[HSE06] HfNiCuIn (F-43m): calculated electronic band gap = 0.0 eV
[LDA] AgLi2LaP2 (P-3m1, no. 164), +3% uniaxial strain along [0001]: cell volume per atom = 17 Å³ per atom
[r2SCAN] MgZnO2 (Pmn21, no. 31), +1.6% biaxial strain in the (001) plane, other dimensions held: E_strained − E_unstrained = 5.497 meV atom⁻¹, average in-plane stress (σxx + σyy)/2 (tensile > 0) = 4.480 GPa
[r2SCAN] CaV2O6 (C2/m), +0.5% uniaxial strain along [001] (remark: without LO-TO splitting): top zone-centre optical mode = 1002 cm-1; vs lab value: unstrained CaV2O6 (C2/m): highest zone-centre phonon 958 cm⁻¹ (powder, Raman spectroscopy)
[r2SCAN+rVV10] Tl4O4Cl2IBr (Fmm2, no. 42) (remark: doubtful: it includes the strain energy of another functional's geometry): ΔE_mix vs. Pmm2 Tl2O2ClBr and Pmm2 Tl2O2ClI = -3.461 meV atom⁻¹
[TPSSh] V2S5 (P21/m), -0.5% biaxial strain in the (001) plane: calculated electronic band gap = 0.2 eV
[HSE06] YSc2AlN4 (R-3m, no. 166), at 9 GPa: cell volume per atom = 11 Å³ per atom
[PBEsol] MoB3 (R-3m, no. 166), +1.6% biaxial strain in the (0001) plane: cell volume per atom = 9 Å³ per atom
[PBEsol] ScCo2Al (Fm-3m, no. 225): near-Fermi-level density of states (DOS, window half-width ≈ 0.2 eV) = 0.186 states/eV per atom, mean magnitude of the group velocity on the Fermi surface = 3.335 10⁵ m/s
[PBEsol] RbAu (Fm-3m, no. 225): cell volume per atom = 41 Å³ per atom; vs lab value: RbAu (Pm-3m): volume 34.41 Å³/atom (293 K, diffraction)
[DD-RSH-CAM] BI3 (P63/m), at 2 GPa: calculated electronic band gap = 4.2 eV
[LDA] AuGa (Pnma) (remark: doubtful): near-Fermi-level density of states (DOS, window half-width ≈ 0.2 eV) = 0.229 states/eV per atom
[HISS] NaScO2 (R-3m, no. 166), at 12 GPa: near-Fermi-level density of states (DOS, window half-width ≈ 0.2 eV) = 0.386 states/eV per atom, mean magnitude of the group velocity on the Fermi surface = 1.805 10⁵ m/s
[r2SCAN+D3(BJ)] CdHg2Zn2O5 (R3m, no. 160): calculated electronic band gap = 0.0 eV
[PBEsol] Hg2Zn2S3Se (P3m1, no. 156): single-crystal elastic constant C44 = 16.03 GPa, νH = 0.358, speed of sound (longitudinal, polycrystalline) = 3.725 km s⁻¹, vt (polycrystal) = 1.750 km s⁻¹, ΘD (elastic) = 206.5 K
[HSE06] CuZnBi (Cmcm, no. 63) (remark: doubtful: it includes the strain energy of another functional's geometry): formation energy per atom = 0.0 eV per atom
[r2SCAN] Hf2ZrTi3Nb3Ga3 (Cmm2, no. 35): mean interatomic distance between zirconium and its 14 nearest neighbouring atoms = 3.091 Å
[r2SCAN] Y2WN4 (Fddd): cell volume per atom = 15 Å³ per atom
[r2SCAN] LiCuSc2Se4 (I-42m, no. 121) (remark: without LO-TO splitting): top zone-centre optical mode = 316 cm-1
[HSE06] Ir3WO8 (Immm, no. 71): formation energy per atom = -1.1 eV per atom
[LDA] B2NP (Pmc21), +2.4% biaxial strain in the (001) plane: calculated electronic band gap = 0.9 eV
[r2SCAN] CaPbSe2 (P4/mmm, no. 123), on the lattice of SrPbSe2: average nearest-neighbor distance ⟨dNN⟩ = 3.109 Å, mean Ca-site bond distance (CN = 6) = 3.112 Å
[HSE06] CsOsF6 (R-3, no. 148), +3% uniaxial strain along [1-100] (remark: doubtful: two programs disagree under PBEsol): cell volume per atom = 20 Å³ per atom
[LDA+U] GdAlO3 (R-3c, no. 167): total magnetic moment per atom = 1.4 μB per atom